Simulation summary

formula; space group; case; experimental value; functional; remark; atomic volume [Å³ per atom]
cubic HgTe; F-43m, No. 216; +1.5% (110) biaxial strain; unstrained HgTe (F-43m): volume = 33.70 Å³/atom (diffraction); PET-OMat-S (machine-learned potential); -; 37.8
ZnPt2Au; P4/mmm, No. 123; -; -; HSE06; -; 15.4
SnCuBa; P-6m2, No. 187; -; -; SevenNet-0 (machine-learned potential); -; 30.9
Pb3SeTe2; C2/c; -; -; PET-OMat-S (machine-learned potential); -; 33.6
SnTlBr3; R3c, No. 161; -; -; r²SCAN; doubtful: it relaxed to a cell whose proportions differ from the given one's by over 8%; 38.2
TiPbLa2O6; R-3, No. 148; -; -; MS0; -; 15.0
HfGeSe4; I41/a; -1.2% uniaxial strain along [100]; -; r²SCAN; -; 22.7
Au4Si; I-42m; -; -; PBEsol; -; 17.5
Sn2CaSrO6; Pmc21, No. 26; -; -; r²SCAN; -; 12.8
Mg2ZnS2Se; Cmc21; -; -; MS-B86bl; doubtful: the cell isn't fully relaxed; 23.4
MgO2; Pa-3; -1% biaxial strain in the (001) plane; -; r2SCAN+rVV10; -; 9.2
AgYSr2Se4; P2/m, No. 10; -; -; PBEsol; -; 26.2